Simulation summary

compound  space group  system  method  remark  theoretical minimum vertical band gap [eV]  experiment
Sc2InAl3Mg3O12  Cm  -  HSEsol  -  5.377  -
GaS  P-6m2  on the lattice of GaSe  DFT (PBE)  -  0.836  unstrained GaS (P63/mmc): smallest direct gap 2.8 eV (298 K, approximate one-photon absorption edge)
ZrO2  P42/nmc  -  DFT (r2SCAN)  -  4.681  ZrO2 (tetragonal, P42/nmc): smallest direct gap 5.87 eV (film, nanostructure, 5 nm layers in Al2O3 nanolaminate, Al2O3 absorption subtracted, optical transmission and reflection)
CuCNTe  R3m, #160  -  GW (G₀W₀@PBE)  -  2.379  -
HfZrSiO6  P3m1, #156  in the HfZrTiO6 lattice  DFT (PBEsol)  -  2.410  -
Al2AsSb  P3m1  -2% biaxial strain in the (0001) plane  DFT (LDA)  -  0.388  -
trigonal elemental selenium  -  -  hybrid DFT (HSE06)  -  1.971  smallest direct gap 1.95 eV (at an unstated temperature)
monoclinic NaOH  P21/m  -3% uniaxial strain along [100], other dimensions held  DFT (PBE)  -  2.969  -
beta-Y2Si2O7  C2/m  -  DFT (PBEsol)  -  4.740  -
ordered HgSe0.5Te0.5  P3m1, #156  in the Cd2SeTe lattice  PBEsol0  doubtful: the k-mesh, or the interpolation on it, may be too coarse  0.630  -
Pb2AlTaO6  P4/mmm, #123  biaxially strained by -0.5% in the (001) plane  HSE06@PBE  -  3.040  -
Li2SbNbO6  R-3  -  DFT (PBEsol)  -  3.341  -
Ca2AlTaO6  I4/m, #87  uniaxial [100] strain of -3%, laterally clamped  HSE06@PBE  -  5.994  -
Li2AsPS6  Cm  -  HSE06@PBE  -  2.835  -
cubic perovskite lead metastannate  -  -  DFT (PBEsol)  -  2.468  PbSnO3 (Fd-3m): band gap 2.8 eV (powder, UV-vis diffuse reflectance)
LuScAl2O6  R3, #146  -  hybrid DFT (HSE06)  -  6.794  -
Pb2ZrTiO6  R3m  -  hybrid DFT (HSE06)  -  4.281  -
ordered Mg0.25Zn0.75S0.5Se0.5  P3m1, #156  -  hybrid DFT (HSE06)  -  2.564  -
ordered Sr0.5Ca0.5ZrO3  Imm2, #44  -  PBE0@PBE  -  6.434  -
cubic hafnium dioxide  -  -  DFT (PBEsol)  -  3.688  HfO2 (phase not stated): smallest direct gap 5.9 eV
α-gallia  R-3c, #167  uniaxial strain ε = -1% along [0001]  HSE06@PBE  -  4.593  unstrained Ga2O3 (α (corundum), R-3c): smallest direct gap 5.3 eV
WO3  P4/nmm  -  GW (G₀W₀@PBEsol)  -  1.217  WO3 (P21/c): smallest direct gap 3.5 eV (direct optical gap, photoelectrochemical)
Sc4InBN6  P3m1  -  HSE03  -  1.548  -
ordered Sn0.5Si0.5O2  Cmmm, #65  uniaxial strain ε = -0.8% along [100]  GW (G₀W₀@PBE)  -  4.224  -
Mo2SSe3  P3m1  +1.5% biaxial strain in the (0001) plane  HSE06@PBE  -  1.495  -
Pb2P2O7 (lead(II) pyrophosphate)  P21/c, #14  biaxially strained by +4.5% in the (001) plane  DFT (LDA)  -  3.886  -
ordered BaZr0.5Ti0.5O3  P4mm, #99  -  GW (G₀W₀@PBE)  -  3.963  -
SnSi6C7  R3m, #160  biaxially strained by -2% in the (0001) plane  DFT (r2SCAN)  -  2.454  -
orthorhombic zinc germanium dinitride  -  (010)-plane biaxial strain: +2.4%, cell clamped out of plane  HSE06@PBE  -  2.609  unstrained ZnGeN2 (Pna21): band gap 3.2 eV
Ti3SiO8  C2/m, #12  -  hybrid DFT (HSE06)  -  2.991  -
ordered Mg0.25Zn0.75O  Pmm2, #25  -  DFT (PBE)  -  1.179  Mg0.25Zn0.75O (alloy, wurtzite, P63mc): band gap 3.8 eV (film, 300 K, optical absorption)
layered hexagonal aluminium nitride  -  biaxially strained by -0.75% in the (10-10) plane  HSE06@PBE  -  4.605  AlN (F-43m): smallest direct gap 5.93 eV (film, spectroscopic ellipsometry)